First-principles data

## Mn5SbO12 in C2/m, +3.6% biaxial strain in the (001) plane, other dimensions held
PBE+D3(BJ) results
largest atomic spin magnetic moment: 2.928 μB
⟨σ_∥⟩ (tension positive): 12.06 GPa

## Ta3W4Ag in Pm, -0.5% axial strain in the [010] direction
EAM (force field) results
strain energy per atom: 0.352 meV per atom
longitudinal stress in uniaxial tension (+) or compression (−): -1.351 GPa

## SnGeO4 in I41md, +3% biaxial strain in the (001) plane
PBEsol results
harmonic mean of the directional hole effective masses: 1.449 m_0
strain energy per atom: 15.92 meV per atom
⟨σ_∥⟩ (tension positive): 7.704 GPa

## ordered Ga0.75Al0.25As in Cm
RPBE results
computed smallest direct gap: 0.967 eV
observed: Ga0.75Al0.25As (alloy, F-43m): band gap = 1.81 eV (film, 300 K, direct, reflectivity)

## CaFe9Si2 in I41/amd
PBE results
largest atomic spin magnetic moment: 2.290 μB

## Pb2SnTiO6 in R3m, -2% biaxial strain in the (0001) plane
HSE06 results
computed band gap E_g: 4.20 eV

## Zr3NbO8 in Pmmm
PBE results
remark: doubtful
D(E) averaged from about 0.4 eV below to about 0.4 eV above E_F: 0.329 states/eV per atom

## face-centered cubic Ta
PBE results
crystallographic density D_x: 15.96 g/cc
mean distance to the closest neighbouring atom: 2.986 Å
a-axis length: 4.223 Å
d_min(Ta–any atom): 2.986 Å
observed: Ta (Im-3m): density = 16.654 g/cm³ (at STP)

## rock-salt FeN
PBE results
remark: not the ground state; doubtful
cell volume per atom: 8.3 Å3/atom
observed: FeN (F-43m): volume = 9.99 Å³/atom (diffraction)

## Ga2Al2AsP3 in Fmm2
PBE results
first-shell Ga bond distance (max.): 2.467 Å

## Ca2CrO4 in I4/mmm, +3% biaxial strain in (001), no Poisson relaxation
PBEsol results
D(E) averaged from about 0.2 eV below to about 0.2 eV above E_F: 0.447 states/eV per atom
spin polarisation of the electronic states near the Fermi level: 98.40 %
largest atomic spin magnetic moment: 1.761 μB

## SnPbGe3SiN8 in Pm
rSCAN results
average electron effective mass: 0.24 m_0